Calculated properties

Task: estimate the HSE06 result for Na2InAsI6 [R3].
Answer: average volume per atom 39.8 Å^3/atom

Task: estimate the SevenNet-l3i5 (machine-learned potential) result for YTlSe2 [R-3m].
Answer: average volume per atom 29.7 Å^3/atom

Task: estimate the r2SCAN result for hexagonal Sr$_2$Ag$_2$PAs [P$\bar{6}$m2].
Answer: average volume per atom 24.1 Å^3/atom

Q: What does LDA give for tetragonal MgZnTe$_2$ [P$\bar{4}$m2] (superlattice, 1/1 stacking)?
A: The average volume per atom is 29.4 Å^3/atom.

Task: estimate the PBEsol result for rhombohedral In$_4$Al$_3$P$_6$As [R3m].
Answer: average volume per atom 23.6 Å^3/atom

Task: estimate the r2SCAN result for PbTi2SnO6 [Amm2] (+1.2% biaxial strain in the (001) plane).
Answer: average volume per atom 13.4 Å^3/atom

Task: estimate the PBEsol+D3(BJ) result for tetragonal Au$_2$CdSiTe$_4$ [I$\bar{4}$2m].
Answer: average volume per atom 29.1 Å^3/atom

Q: What does OFR2 give for LaPdGe2Si [I4mm] (-2% biaxial strain in the (100) plane)?
A: The average volume per atom is 18.9 Å^3/atom.

Task: estimate the PET-MAD-S 1.6 (machine-learned potential) result for rhombohedral Mg$_3$Pb$_4$S$_7$ [R$\bar{3}$m] (+0.75% strain applied along the [0001] axis).
Answer: average volume per atom 22.7 Å^3/atom

Task: estimate the HSE03 result for tetragonal Ta$_2$Mo [P4/mmm].
Answer: average volume per atom 17.1 Å^3/atom

Task: estimate the PBEsol+D3(BJ) result for monoclinic CsRbLi$_4$Cl$_6$ [C2/m].
Answer: average volume per atom 22.1 Å^3/atom

When Ge (Fd-3m) at ambient pressure is measured, the volume is 22.63 Å³/atom (298 K, diffraction).
Q: What does GFN1-xTB (tight binding) give for diamond-cubic Ge [Fd-3m] (at 1 GPa)?
A: The average volume per atom is 24.1 Å^3/atom.